Simulation summary

rhombohedral Fe2CoNi2 (No. 166) was studied in MEAM (force field) (remark: without LO-TO splitting), where its top optical phonon equals 278 cm⁻¹.
Experiment gives unstrained SrC2 (I4/mmm) a highest zone-centre phonon of 1850 cm⁻¹ (powder). tetragonal SrC2 (I4/mmm) (-3% uniaxial strain along [110]) was studied in DFT-r2SCAN (remark: without LO-TO splitting), where its top optical phonon equals 1907 cm⁻¹.
Within DFT-PBE, rhombohedral ordered AlAs0.5Sb0.5 (No. 160) (under biaxial strain of +2.4% in the (10-10) plane, other dimensions fixed) (remark: without LO-TO splitting) is found to have a top optical phonon of 322 cm⁻¹.
Within PET-OMat-S (machine-learned potential), a sheet of Ti2N2FBr (both in-plane lattice constants changed by +0.5%) (remark: without LO-TO splitting) is found to have a top optical phonon of 612 cm⁻¹.
Al4SbAs3 (P-43m) (+0.75% biaxial strain in the (001) plane) was studied in GFN1-xTB (tight binding) (remark: without LO-TO splitting), where its top optical phonon equals 361 cm⁻¹.
A sheet of ordered In0.5Ga0.5Te was studied in DFT (LDA) (remark: without LO-TO splitting), where its top optical phonon equals 252 cm⁻¹.
Within MACE-MPA-0 (machine-learned potential), trigonal LaLuO3 (No. 156) (+1.6% (0001) biaxial strain) (remark: without LO-TO splitting) is found to have a top optical phonon of 502 cm⁻¹.
Within PET-OMat-S (machine-learned potential), tetragonal PbMgSSe (No. 123) (remark: without LO-TO splitting) is found to have a top optical phonon of 147 cm⁻¹.
Within DFT-PBE, a sheet of MoSe2 (+2% uniaxial strain in its plane, at right angles to a shortest lattice vector, other dimensions held) (remark: without LO-TO splitting) is found to have a top optical phonon of 339 cm⁻¹.
Within r2SCAN+rVV10, WMoS2Te2 (P-6m2) (+0.8% biaxial strain in the (0001) plane) (remark: without LO-TO splitting) is found to have a top optical phonon of 431 cm⁻¹.
trigonal Ti2TaMoCo8 (No. 156) was studied in EAM (force field) (remark: without LO-TO splitting), where its top optical phonon equals 403 cm⁻¹.
Within DFT-PBE, tetragonal GaZn (No. 123) (with the lattice vectors of AgZn) (remark: without LO-TO splitting) is found to have a top optical phonon of 138 cm⁻¹.
hexagonal NaSnN (No. 186) (-3% axial strain along [0001] at fixed cross-section) was studied in DFT-PBEsol (remark: without LO-TO splitting), where its top optical phonon equals 526 cm⁻¹.
In experiments on unstrained BN (hexagonal, P63/mmc), the highest zone-centre phonon is 1370 cm⁻¹ (Lorentz oscillator parameters from literature infrared data). Within PW91, w-BN (-2.25% (0001) biaxial strain) (remark: without LO-TO splitting) is found to have a top optical phonon of 1148 cm⁻¹.
In the lab, Al2O3 (corundum, R-3c) shows a highest zone-centre phonon of 751 cm⁻¹ (ceramic, Raman backscattering). Within PET-OMAD-S (machine-learned potential), rhombohedral Al2O3 (No. 160) (remark: without LO-TO splitting) is found to have a top optical phonon of 861 cm⁻¹.
Within DFT-PBE, rhombohedral SrZrSb2 (No. 166) (remark: without LO-TO splitting) is found to have a top optical phonon of 171 cm⁻¹.
rhombohedral TiCr3O6 (No. 146) was studied in PET-OMat-S (machine-learned potential) (remark: without LO-TO splitting), where its top optical phonon equals 554 cm⁻¹.
Within PET-OMat-S (machine-learned potential), Hg2ZnTe3 (C2) (+1% biaxial strain in the (100) plane) (remark: without LO-TO splitting) is found to have a top optical phonon of 181 cm⁻¹.
trigonal ordered Mg0.5Zn0.5O (No. 156) was studied in DFT-PBE (remark: without LO-TO splitting), where its top optical phonon equals 516 cm⁻¹.
Within DFT-r2SCAN, orthorhombic LaAu (No. 63) (under biaxial strain of +1% in the (001) plane, other dimensions fixed) (remark: without LO-TO splitting) is found to have a top optical phonon of 117 cm⁻¹.
tetragonal Si3C (No. 115) (+2.4% (001) biaxial strain) was studied in DFT (LDA) (remark: without LO-TO splitting), where its top optical phonon equals 612 cm⁻¹.
Within SevenNet-0 (machine-learned potential), tetragonal RbNaNiF4 (No. 107) (remark: without LO-TO splitting) is found to have a top optical phonon of 403 cm⁻¹.
InGa2Al3P6 (Cm) was studied in SevenNet-l3i5 (machine-learned potential) (remark: without LO-TO splitting), where its top optical phonon equals 408 cm⁻¹.
Within PET-MAD-S 1.6 (machine-learned potential), tetragonal LaSc2AlN4 (No. 119) (remark: without LO-TO splitting) is found to have a top optical phonon of 633 cm⁻¹.